Simulation summary

- chalcopyrite copper indium sulfide, -3% biaxial strain in the (001) plane: DFT (PBEsol) (remark: without LO-TO splitting) ω_max(Γ) 332 1/cm [experiment: unstrained CuInS2 (I-42d): highest zone-centre phonon = 328 cm⁻¹ (infrared spectroscopy)]
- 1T-hafnium disulfide: PET-OMAD-S+D3(BJ) (machine-learned potential) (remark: without LO-TO splitting) ω_max(Γ) 337 1/cm [experiment: highest zone-centre phonon = 338 cm⁻¹ (Raman at room temperature)]
- Ti2Nb3N5 (P-6m2, hexagonal): DFT (PBEsol) (remark: without LO-TO splitting) ω_max(Γ) 638 1/cm
- Nb6Cr (C2/m), +0.5% uniaxial strain along [100]: DFT (PBEsol) (remark: without LO-TO splitting) ω_max(Γ) 235 1/cm
- ScAgHfS4 (Imma, orthorhombic): DFT (r2SCAN) (remark: without LO-TO splitting) ω_max(Γ) 367 1/cm
- TiAgAl2 (P4/mmm, tetragonal): DFT (PBEsol) (remark: without LO-TO splitting) ω_max(Γ) 293 1/cm
- CdAlPSe (R3m, rhombohedral): DFT (r2SCAN) (remark: without LO-TO splitting) ω_max(Γ) 404 1/cm
- Sc2ZrGa (P4/mmm, tetragonal): SevenNet-l3i5 (machine-learned potential) (remark: without LO-TO splitting) ω_max(Γ) 174 1/cm
- CaMgZnAl (F-43m, cubic): hybrid DFT (HSE06) (remark: without LO-TO splitting) ω_max(Γ) 253 1/cm
- Al3GaN2As2 (Amm2): PET-OMAD-S (machine-learned potential) (remark: without LO-TO splitting) ω_max(Γ) 556 1/cm
- MgAl3 (I4/mmm), on the lattice of VAl3: PET-OMat-S (machine-learned potential) (remark: without LO-TO splitting) ω_max(Γ) 400 1/cm
- Nb3AsP2 (P-6m2, hexagonal): hybrid DFT (HSE06) (remark: without LO-TO splitting) ω_max(Γ) 396 1/cm
- Hf3ZrGe4Sb4 (I4mm), at 4 GPa: PET-OMat-S (machine-learned potential) (remark: without LO-TO splitting) ω_max(Γ) 227 1/cm
- TiRh3 (Pm-3m, cubic), -3% uniaxial strain along [111]: HSE03 (remark: without LO-TO splitting) ω_max(Γ) 258 1/cm
- La2TaNb3Rh4 (C222, orthorhombic): DFT (r2SCAN) (remark: without LO-TO splitting) ω_max(Γ) 262 1/cm
- ZrCu2Ge2 (I4/mmm): MACE-MPA-0 (machine-learned potential) (remark: without LO-TO splitting) ω_max(Γ) 285 1/cm